compound & symmetry & case & experimental value & theory & remark & result \\
\hline
GaScN$_{2}$ & R3m, no. 160 & - & - & PBEsol & without LO-TO splitting & top optical phonon 639 cm⁻¹ \\
Na$_{2}$LiS$_{3}$ & Amm2, no. 38 & (001) in-plane biaxial strain of +1% & - & r2SCAN & - & mean electron mass 0.36 electron masses \\
GdRu$_{2}$Ge$_{2}$ & I4/mmm, no. 139 & - & - & PET-OMat-S (machine-learned potential) & - & volume 18.2 Å³ per atom \\
HfSi2O6 & C222 & - & - & r2SCAN & - & volume 16.8 Å³ per atom \\
LuNbO$_{4}$ & P2$_{1}$, no. 4 & - & - & HSE06@PBE & - & theoretical smallest direct gap 5.053 eV \\
Mn$_{3}$Ru$_{3}$In$_{2}$C$_{2}$ & P4mm, no. 99 & - & - & PBEsol & - & net moment 0.69 μB per atom \\
YAgOTe & P3m1 & - & - & PBEsol & - & lattice constant a 4.010 Å; lattice constant c 6.435 Å; density 6.309 g/cm³; mean distance to the nearest neighbour 2.363 Å \\
Rh$_{2}$Ni$_{3}$Al$_{10}$ & P4/mmm, no. 123 & (001) in-plane biaxial strain of +4.5% & - & WC & - & density of states within about 0.4 eV of the Fermi level 0.404 states/eV per atom \\
Al$_{2}$PSb & R3m, no. 160 & strained +1.2% in shear between [1$\bar{1}$00] and [11$\bar{2}$0] & - & PBE & - & lowest optical phonon at the zone centre (negative if imaginary) 73.60 cm⁻¹ \\
γ-TiAl & P4/mmm & -2.4% biaxial strain in the (100) plane & - & PBE & - & density of states within about 0.2 eV of the Fermi level 0.880 states/eV per atom; mean Fermi velocity 3.782 10⁵ m/s; energy relative to the unstrained cell 13.30 meV/atom; mean in-plane stress, positive in tension -5.169 GPa \\
In3P2As & P3m1 & +1% biaxial strain in the (0001) plane & - & GFN1-xTB (tight binding) & - & volume 27.4 Å³ per atom \\
TiSnO4 & I-4m2 & - & - & PBEsol & - & theoretical smallest direct gap 2.733 eV \\
CoAl & R$\bar{3}$m, no. 166 & - & - & PBEsol & - & net moment 0.31 μB per atom \\
In2Ga5AlN8 & P3m1 & +1.6% biaxial strain in the (0001) plane, other dimensions held & - & PBE & - & mean distance to the nearest neighbour 1.990 Å; shortest distance from Al to its first shell of neighbours 1.891 Å; longest distance from Al to its first shell of neighbours 2.007 Å \\
Pd2AuAg & Fm-3m & - & - & PET-MAD-S 1.6 (machine-learned potential) & - & energy of formation -0.04 eV per atom \\
MoSeTe & - & isolated sheet & - & HSE06 & - & electron affinity 3.76 eV \\
RbAlF$_{4}$ & Pmmn, no. 59 & - & volume 13.51 Å³/atom (diffraction) & r2SCAN & - & volume 13.6 Å³ per atom \\
Ag$_{3}$Au$_{3}$Sb$_{2}$ & R3m, no. 160 & P = 8 GPa & - & PBEsol & - & density of states within about 0.2 eV of the Fermi level 0.400 states/eV per atom \\
WMoS2Se2 & P-6m2 & -1.5% biaxial strain in the (0001) plane & - & PBE+D3(BJ) & - & static permittivity 13.3 \\
Co$_{5}$Cu & P$\bar{3}$m1, no. 164 & (0001) in-plane biaxial strain of +0.8% & - & PBE & - & density of states within about 0.2 eV of the Fermi level 1.072 states/eV per atom; spin polarisation near the Fermi level -70.40 %; largest spin moment on one atom 1.665 μB; energy relative to the unstrained cell 1.882 meV/atom; mean in-plane stress, positive in tension 3.261 GPa \\
rhombohedral BiFeO$_{3}$ & R3c, no. 161 & (0001) in-plane biaxial strain of +3% & unstrained BiFeO3 (R3c): ordered moment 3.75 μB (for Fe) & HSE06 & - & theoretical smallest direct gap 3.297 eV; largest spin moment on one atom 4.120 μB \\
BaTeSe & Fmmm, no. 69 & (010) in-plane biaxial strain of +1% & - & PBEsol & - & theoretical smallest direct gap 0.907 eV \\
InGe$_{2}$SbS$_{5}$ & - & isolated sheet & - & PBE & - & mean electron mass 0.23 electron masses \\
AuCu3-type LaSn$_{3}$ & - & - & - & PBEsol & doubtful: the k-mesh, or the interpolation on it, may be too coarse & density of states within about 0.2 eV of the Fermi level 0.623 states/eV per atom; mean Fermi velocity 5.906 10⁵ m/s \\